Within DFT (r2SCAN), Ru3W in P63/mmc is found to have a density of 14.39 g/cm³, an energy above competing phases of -3 meV/atom, a cohesive energy of 6.76 eV/atom and a states at Fermi level of 1.00 per eV per atom.
Within r2SCAN+rVV10, the (1 0 -1) face of Pb2S3Sr in C2/m is found to have a surface energy of 0.4 J/m².
Within r2SCAN+rVV10, I6Li2Th in P-31m is found to have a density of 5.08 g/cm³, an energy above competing phases of 38 meV/atom and a cohesive energy of 3.39 eV/atom.
Within DFT (r2SCAN), Ir3O8Rb2 in C2/m is found to have a largest atomic moment of 0.53 μB and a magnetisation of 0.00 T.
The (0 1 5) face of AlCuTh2 in Amm2 was studied in DFT (r2SCAN), where its surface energy equals 1.2 J/m².
Within DFT (r2SCAN), Sc2HfN3 in P-3m1 is found to have a shear modulus of 181 GPa and a Young's modulus of 431 GPa.
Within RPBE, the (0 0 1) face of LiO6Rh3 in C2/m (remark: relaxed again to a c axis 12% longer than its try's) is found to have an adsorption energy of O by RPBE of 3.54 eV.
SrYSc2GaSiS2 in Pmmn was studied in DFT (r2SCAN), where its volume equals 21 Å³ per atom.
The (-1 1 1) face of Hf5P10Th2U2 in P-1 was studied in DFT (r2SCAN), where its surface energy equals 1.1 J/m².
The (0 0 1) face of BiMoO7V in P-1 was studied in r2SCAN+rVV10, where its semilocal ionisation energy equals 8.83 eV and its semilocal electron affinity equals 6.90 eV.
Zn on Ga's site in GaSeI in I41/a was studied in r2SCAN+rVV10, against HSE06's band edges, where its defect's acceptor level, above the valence-band top equals 0.89 eV, its defect's deepest level, from the nearer band edge equals 0.89 eV, its peak of the defect's emission equals 1.34 eV and its defect's classical barrier to capture equals 0.65 eV.
Within DFT (r2SCAN), NScTi in R-3m (remark: the magnetic order is undecided) is found to have a largest atomic moment of 0.09 μB, a magnetisation of 0.05 T, a size of the spin polarisation at Fermi level of 11 % and a lead of parallel spins over the best other order of 0.0 meV per magnetic atom.
SnZr2 in Pnma (nonmagnetic calculation) was studied in DFT (r2SCAN), where its density equals 7.46 g/cm³, its cohesive energy equals 5.39 eV/atom and its states at Fermi level equals 0.777 per eV per atom.
Within r2SCAN+D4, GeISb in R-3m is found to have a density of 5.21 g/cm³ and an energy above competing phases of 115 meV/atom.
CuGe4Te4 in P-43m was studied in DFT (r2SCAN), where its volume equals 25 Å³ per atom.
SnSi7 in P-43m was studied in DFT (r2SCAN), where its density equals 3.02 g/cm³, its energy above competing phases equals 81 meV/atom and its cohesive energy equals 4.41 eV/atom.
rhombohedral perovskite CoLaO3 (nonmagnetic calculation) was studied in DFT (r2SCAN), where its volume equals 11 Å³ per atom. Measurements on CoLaO3 (Pm-3m) find a volume of 11.15 Å³/atom (diffraction).
The (0001) face of Mg4N6Ti3 in R-3m was studied in RPBE (remark: on (0001), nearest to Mg), where its barrier to splitting adsorbed H2O in RPBE equals 0.22 eV and its transition-state energy for splitting H2O in RPBE equals -0.03 eV.
Within DFT (r2SCAN), Nb3Ru in P4/mmm is found to have a net moment of 0.0 μB per atom.
ordered Hf0.25Ti0.75O2 in P21 was studied in DFT (r2SCAN), where its volume equals 11 Å³ per atom.
S2Sb in P-1 was studied in r2SCAN+rVV10, where its net moment equals 0.0 μB per atom.
Within r2SCAN+U, Mg3Ge3V2O12 in I212121 is found to have a largest atomic moment of 1.50 μB, a magnetisation of 0.00 T and a lead of parallel spins over the best other order of -35 meV per magnetic atom.
BiBO3 in P63 was studied in DFT (r2SCAN), where its shear modulus equals 29 GPa and its Young's modulus equals 76 GPa.
HfN2Zn in R32 was studied in DFT (r2SCAN), where its bulk modulus equals 124 GPa.
The (1 0 3) face of Ca2Na3O6Ta in Fddd was studied in DFT (r2SCAN), where its surface energy equals 0.8 J/m².
RuSeTe in P213 was studied in r2SCAN+rVV10, where its bulk modulus equals 136 GPa.
HKMoO4 in P43 was studied in DFT (r2SCAN), where its net moment equals 0.0 μB per atom.
The (1 0 0) face of Ca5O10V2 in P21/c (a different cut) was studied in r2SCAN+U (remark: may be polar), where its surface energy equals 1.3 J/m².
Bi(SO3)F in P21/m was studied in G0W0 from r2SCAN (with r2SCAN's spin-orbit coupling added), where its calculated least direct gap by G0W0 with spin-orbit coupling equals 5.08 eV and its calculated excess of the least direct gap over the band gap by G0W0 with spin-orbit coupling equals 0.09 eV.
Within r2SCAN+D4, AlTe2 in P63mc is found to have a net moment of 0.0 μB per atom.
Within DFT (r2SCAN), Al8Ir5 in Pm-3m is found to have a net moment of 0.0 μB per atom.
Within DFT (r2SCAN), Ni5Pt6 in P1 is found to have a largest atomic moment of 1.05 μB, a magnetisation of 0.52 T, a size of the spin polarisation at Fermi level of 57 % and a lead of parallel spins over the best other order of 50 meV per magnetic atom.